{"formula": "CaInVF6", "sg": "P312", "xc": "HSE", "calculated Eg (direct) [eV]": 3.24}
{"formula": "C6H8O6", "sg": "P2_1", "xc": "HSE", "calculated Eg (direct) [eV]": 6.24, "calculated energy gap including spin-orbit interaction [eV]": 6.19}
{"formula": "Fr2RbYbCl6", "sg": "Fm-3m", "xc": "HSE", "calculated Eg (direct) [eV]": 3.92}
{"formula": "SrCa2MgF8", "sg": "P2/m", "xc": "r²SCAN", "calculated Eg (direct) [eV]": 7.46}
{"formula": "RbNaMgP2O7", "sg": "Cmc21", "xc": "HSE", "calculated Eg (direct) [eV]": 5.97, "calculated energy gap including spin-orbit interaction [eV]": 5.96}
{"formula": "K3ScCr2Se6", "sg": "C2/m", "xc": "HSE", "calculated Eg (direct) [eV]": 2.06}
{"formula": "Bi2Pt2O7", "sg": "Fd-3m", "xc": "HSE", "calculated Eg (direct) [eV]": 2.25, "calculated energy gap including spin-orbit interaction [eV]": 1.83, "calculated spin-orbit-corrected direct band-gap energy [eV]": 1.92}
{"formula": "TlCeS2Cl", "sg": "P2_1/m", "xc": "r2SCAN+rVV10", "calculated Eg (direct) [eV]": 0.99, "calculated energy gap including spin-orbit interaction [eV]": 0.90}
{"formula": "Bi4MnTe7", "sg": "C2/m", "xc": "HSE", "calculated Eg (direct) [eV]": 1.23}
{"formula": "Pr2H2I3Br", "sg": "P3m1", "xc": "HSE", "remark": "4f levels left out", "calculated Eg (direct) [eV]": 4.03, "calculated energy gap including spin-orbit interaction [eV]": 3.67, "calculated spin-orbit-corrected direct band-gap energy [eV]": 3.87}
{"formula": "Ba2Sn(OH)8", "sg": "P21/c", "xc": "HSE", "calculated Eg (direct) [eV]": 5.64, "calculated energy gap including spin-orbit interaction [eV]": 5.64, "calculated spin-orbit-corrected direct band-gap energy [eV]": 5.64}
{"formula": "CaSnO3", "sg": "Pnma", "xc": "GW (G0W0@r2SCAN)", "calculated Eg (direct) [eV]": 4.88, "QP weight at the VBM": 0.77, "quasiparticle residue at the bottom of the conduction band": 0.83, "calculated energy gap including spin-orbit interaction [eV]": 4.78, "calculated spin-orbit-corrected direct band-gap energy [eV]": 4.89, "observed": "band gap 4.6 eV (powder, diffuse reflectance)"}